First-principles data

* Tl2SiF6 (space group Fm-3m): r2SCAN+rVV10 calculated largest gap near E_F 5.246 eV, calculated E_LUMO − E_HOMO 5.246 eV
* Sc2InN3 (space group C2/m): GGA-PBE calculated largest gap near E_F 1.018 eV, calculated E_LUMO − E_HOMO 1.018 eV
* 6H-SiC (space group P63mc): SCAN calculated largest gap near E_F 2.379 eV, calculated E_LUMO − E_HOMO 2.379 eV [observed: band gap 2.86 eV (α (mainly 6H), 298 K)]
* LiNbO3-type LiTaO3: HSE06@PBE calculated largest gap near E_F 5.722 eV, calculated E_LUMO − E_HOMO 5.722 eV [observed: band gap 4.8 eV]
* cuprite Cu2O: GGA-PBEsol calculated largest gap near E_F 0.529 eV, calculated E_LUMO − E_HOMO 0.529 eV [observed: band gap 2.17 eV (cuprite)]
* YVO4 (space group I41/amd), neutral V vacancy, 36-atom cell: LAK calculated largest gap near E_F 1.212 eV, calculated E_LUMO − E_HOMO 1.191 eV [observed: undoped YVO4 (I41/amd): band gap 3.8 eV]
* Zn2SSe (space group R3m), neutral Zn vacancy (next to 3 S and 1 Se), 28-atom cell: LDA calculated largest gap near E_F 1.555 eV, calculated E_LUMO − E_HOMO 0.000 eV
* GaAlO3 (space group R3): PBE0 calculated largest gap near E_F 6.601 eV, calculated E_LUMO − E_HOMO 6.601 eV [observed: GaAlO3 (alloy, R-3c): band gap 6.45 eV (film, XPS energy-loss onset)]
* HfZrS4 (space group P-3m1), under +1.5% of biaxial strain in the (0001) plane: HSE03 calculated largest gap near E_F 1.353 eV, calculated E_LUMO − E_HOMO 1.353 eV
* Au3TaS2Te2 (space group Cmm2), Bi substituting for Te, under -0.8% of biaxial strain in the (010) plane (on the ordered crystal's own axes), 25% Bi: LDA calculated largest gap near E_F 0.416 eV, calculated E_LUMO − E_HOMO 0.000 eV
* ScAl3O6 (space group Cm), neutral V_O center (next to 2 Al and 1 Sc), 30-atom host supercell: HSE (remark: doubtful) calculated largest gap near E_F 2.810 eV
* Al2AsSb (space group R3m): GGA-PBEsol calculated largest gap near E_F 0.411 eV, calculated E_LUMO − E_HOMO 0.411 eV
* GeSi2N4 (space group Pm): HSE calculated largest gap near E_F 4.938 eV, calculated E_LUMO − E_HOMO 4.938 eV
* GaAlN2 (space group P3m1): PBE0@PBE calculated largest gap near E_F 4.588 eV, calculated E_LUMO − E_HOMO 4.588 eV
* β-Ge3N4: r²SCAN calculated largest gap near E_F 2.510 eV, calculated E_LUMO − E_HOMO 2.510 eV
* VSeO4 (space group P21/c): HSEsol calculated largest gap near E_F 3.153 eV, calculated E_LUMO − E_HOMO 3.153 eV, largest local magnetic moment (spin contribution) 0.712 μB
* Mg2CdZn3O6 (space group P3m1): PBE+D3(BJ) calculated largest gap near E_F 0.687 eV, calculated E_LUMO − E_HOMO 0.687 eV
* TiSnS4 (space group P-3m1), neutral S-on-Sn antisite, under -1.2% of biaxial strain in the (0001) plane, 24-atom cell: PBE+D3(BJ) calculated largest gap near E_F 0.235 eV, calculated E_LUMO − E_HOMO 0.235 eV
* MgCdTe2 (space group R3m), vanadium incorporated on the cadmium sublattice, 25% vanadium-substituted, +0.75% equibiaxial strain in (0001) ∥ cubic {111}: HSE (remark: doubtful) calculated largest gap near E_F 1.229 eV
* Mg4ZnO5 (space group C2/m): HSE06@PBE calculated largest gap near E_F 5.479 eV, calculated E_LUMO − E_HOMO 5.479 eV
* WMoS4 (space group P-6m2): GGA-PBE calculated largest gap near E_F 0.805 eV, calculated E_LUMO − E_HOMO 0.805 eV [observed: WMoS4 (alloy, P63/mmc): band gap 1.4 eV (photoluminescence at ambient conditions)]
* Cd5Se4Te (space group Cm): HSE calculated largest gap near E_F 0.819 eV, calculated E_LUMO − E_HOMO 0.819 eV [observed: CdSe0.8Te0.2 (alloy, P63mc): band gap 1.56 eV (film, optical absorption)]
* Ga3AlO6 (space group R3), neutral V_Al center, 40-atom host supercell: r2SCAN0 calculated largest gap near E_F 3.071 eV, calculated E_LUMO − E_HOMO 2.353 eV, net spin magnetisation per cell 3 μB, largest local magnetic moment (spin contribution) 0.653 μB [observed: Al0.5Ga1.5O3 (alloy, monoclinic beta, C2/m): band gap 5.15 eV (film, XPS energy loss onset)]
* Y3Sc4InN8 (space group Pmmm), neutral V_Y center (site 2 of 3), 32-atom host supercell: r2SCAN+rVV10 (remark: doubtful: the moment doesn't fit the electron count, so bands are partly filled on this k-mesh) calculated largest gap near E_F 0.643 eV, calculated E_LUMO − E_HOMO 0.000 eV